First-principles data

crystal; symmetry; case; functional; remark; result; measured
silver cadmium gallium selenide AgCd2GaSe4; No. 121; fixed AgCd2InSe4 cell; vdW-DF-cx; -; calculated minimum direct band gap 0.230 eV; unstrained AgCd2GaSe4 (Pmn21): band gap 1.7 eV (293 K, optical absorption edge)
MgCaS2O8; No. 164; -; MACE-MPA-0 (machine-learned potential); without LO-TO splitting; highest-frequency Γ mode without LO–TO splitting 1145 cm⁻¹; -
La2ZnSi; Amm2; -; PET-OMAD-S (machine-learned potential); -; "shear modulus (VRH average) 34.42 GPa; Hill-averaged Young's modulus 85.94 GPa; isotropic Poisson ratio (VRH) 0.248; vL (polycrystal) 4.125 km/s; transverse sound velocity vt of the polycrystalline aggregate 2.387 km/s; θD from elastic constants 267.9 K"; -
magnesium thallium bismuth chloride MgTlBiCl6; No. 149; -; LDA; doubtful: it relaxed to a cell whose proportions differ from the given one's by over 8%; cell volume per atom 28 Å3/atom; -
intermetallic SrIrZn2; No. 160; -; PET-OMat-S (machine-learned potential); -; frequency of the lowest Γ-point optical mode (negative values denote imaginary frequencies) 65.02 cm⁻¹; -
La2Ru2GeSi; P4mm; -; PET-OMAD-S (machine-learned potential); -; "elastic stiffness coefficient c44 13.95 GPa; isotropic Poisson ratio (VRH) 0.330; vL (polycrystal) 4.091 km/s; transverse sound velocity vt of the polycrystalline aggregate 2.059 km/s; θD from elastic constants 248.4 K"; -
intermetallic BaIn2Ga2; No. 139; -; OFR2; -; cell volume per atom 25 Å3/atom; -
AuRb3SeS; No. 161; fixed K3AuSeS cell; GGA-PBEsol; -; static dielectric constant 6; -